First-principles data

BiSbSe2Te (P21/m) was studied in LAK (remark: doubtful: it includes the strain energy of another functional's geometry), where its formation energy per atom equals -0.1 eV per atom. Substitutional Sr on the Y site (6-fold site) in X2-Y2SiO5 (1 in 8) was studied in DFT-HSE06, where its calculated widest band gap in the vicinity of the Fermi level equals 3.940 eV, its calculated E_LUMO − E_HOMO equals 2.572 eV, its total magnetic moment per cell equals 1 μB and its largest on-site spin moment equals 0.494 μB. Experimentally, undoped Y2SiO5 (C2/c) has an optical gap of 6.69 eV (8 K). Substitutional Sb on the Si site in Ba3SiO5 (P-43m) (1 in 4) was studied in DD-r2SCANH, where its calculated E_LUMO − E_HOMO equals 2.568 eV, its total magnetic moment per cell equals 1 μB and its largest on-site spin moment equals 0.156 μB. NaVF4(001) surface (P21/c) (3.7 Å film) was studied in HISS (remark: doubtful: it includes the strain energy of another functional's geometry), where its surface energy γ equals 0.4 J m⁻². Within HSE12, Sr4SnP(101) surface (P4/mmm) (13.1 Å film) is found to have a calculated band gap of 0.0 eV. EuCuOSe(100) surface (P4/nmm) (3.9 Å film) was studied in DFT-r2SCAN, where its surface energy γ equals 0.6 J m⁻². Within PBEsol+D3, a neutral S vacancy (site 3 of 3) in Zn2SSe (P1) (36-atom cell, from the pure elements) (remark: doubtful: it includes the strain energy of another functional's geometry) is found to have a defect formation enthalpy ΔH_f of 4.3 eV. Within r2SCAN+rVV10, substitutional Ni on the Cu site (site 3 of 3) in Ti3Cu4Al (Pmm2) (1 in 16) (remark: doubtful: it includes the strain energy of another functional's geometry) is found to have a substitution energy of -0.4 eV. A sheet of HfTiSSe3 (Pm) (1 layer) was studied in HISS+SOC (remark: doubtful: this k-mesh is coarse for a metal), where its valence band maximum below the vacuum level equals 6.0 eV. Within MS-B86bl, Sc3SeS2(001) surface (Immm) (16.7 Å film) is found to have a density of electronic states g(E) within roughly 0.2 eV on either side of the Fermi level of 0.615 states/eV per atom. Within PBEsol+D3, substitutional As on the Si site in ilmenite-type ZnSiO3 (1 in 8) is found to have a total magnetic moment per cell of 0.926 μB and a largest on-site spin moment of 0.220 μB. Mg2HgZnS4(11-20) surface (P3m1) (4.0 Å film) was studied in DFT-PBEsol, where its electron affinity (EA) equals 3.6 eV. Within SCAN+rVV10, a neutral Nb vacancy in Rb3NbSe3Te (R3m) (32-atom cell) is found to have a total magnetic moment per cell of 0.999 μB and a largest on-site spin moment of 0.241 μB. TiRhSi(100) surface (Pnma) (9.3 Å film) was studied in r2SCAN+SOC (remark: doubtful: it includes the strain energy of another functional's geometry), where its surface energy γ equals 2.5 J m⁻². Within DFT-PBEsol, Ca3Mg4(001) surface (I4/mmm) (14.7 Å film) (remark: doubtful) is found to have a density of electronic states g(E) within roughly 0.2 eV on either side of the Fermi level of 0.621 states/eV per atom. Within rVV10, substitutional Au on the Pd site in PdSiS3 (C2/m) (1 in 6) (remark: doubtful: the moment doesn't fit the electron count, so bands are partly filled on this k-mesh) is found to have a total magnetic moment per cell of 0.777 μB and a largest on-site spin moment of 0.236 μB.